- O₆RuSr₂Ti [No. 123]: PBEsol (remark: doubtful) volume 11.8 Å³ per atom
- Co₂NiS₂Sn₂ [No. 12], (001) biaxial strain, ε = -2.25%: MACE-MPA-0 (machine-learned potential) volume 15.4 Å³ per atom
- As₄Au₄Co₄LaY [No. 6], uniaxially strained by +1% along [100]: MACE-MPA-0 (machine-learned potential) volume 17.4 Å³ per atom
- beta-tin Si [I41/amd]: SCAN volume 15.0 Å³ per atom [expt.: Si (Fd-3m): volume 20.02 Å³/atom (diffraction)]
- ordered Ga₂P₀.₅Sb₀.₅Bi [No. 121], 1 GPa: PBE volume 28.9 Å³ per atom
- WP [P-6m2]: PBE volume 14.7 Å³ per atom [expt.: WP (Pnma): volume 14.39 Å³/atom (diffraction)]
- PPbSbZn₂ [No. 99], 3 GPa: MACE-MPA-0 (machine-learned potential) volume 24.4 Å³ per atom
- BaO₆PbTi₂ [No. 25]: PBEsol volume 12.6 Å³ per atom
- Ti4SiAl3 [Cmmm]: r2SCAN volume 15.5 Å³ per atom
- AsBaGeNi₂ [No. 12], uniaxially strained by -1% along [010]: SevenNet-0 (machine-learned potential) volume 20.3 Å³ per atom
- Au₄BeS₆ [No. 166]: PET-MAD-S 1.6 (machine-learned potential) volume 23.6 Å³ per atom
- CdHgSeTe [Pmm2]: Stillinger-Weber (force field) volume 30.8 Å³ per atom
- InN₃Sc₂ [No. 164]: PBE volume 12.0 Å³ per atom
- CdMg₃O₆Zn₂ [No. 8], (001) biaxial strain, ε = -2%: PBEsol volume 12.4 Å³ per atom
- copper [No. 225]: GFN1-xTB (tight binding) volume 14.0 Å³ per atom [expt.: volume 11.60 Å³/atom (diffraction)]
- moschelite (dimercury diiodide), 1 GPa: SevenNet-0+D3(BJ) (machine-learned potential) volume 33.1 Å³ per atom [expt.: HgI (I4/mmm) at ambient pressure: volume 35.39 Å³/atom (diffraction)]
- ordered ZnS₀.₂Se₀.₄Te₀.₄ [No. 160]: Stillinger-Weber (force field) volume 24.6 Å³ per atom
- CN₃V₄ [No. 221]: PBEsol volume 8.5 Å³ per atom
- ordered NbSSe₀.₅Te₀.₅ [No. 156]: PBE+D3(BJ) volume 20.7 Å³ per atom
- Bi₂HfSb₄Sr [No. 123], (001) biaxial strain, ε = +3%: PBEsol volume 27.8 Å³ per atom
- Co₂Mo₂Si₃Ti [No. 63], 6 GPa: PBE volume 12.9 Å³ per atom
- Hf3Ti4N7 [R-3m]: PET-OMAD-S (machine-learned potential) volume 10.2 Å³ per atom
- 4H-zinc monosulfide [No. 186], (0001) biaxial strain, ε = +3%: r2SCAN volume 20.4 Å³ per atom [expt.: unstrained ZnS (4-layer polytype, P63mc): volume 19.81 Å³/atom (diffraction)]
- Co₂IrNi [No. 47]: PBE (remark: not the ground state) volume 11.9 Å³ per atom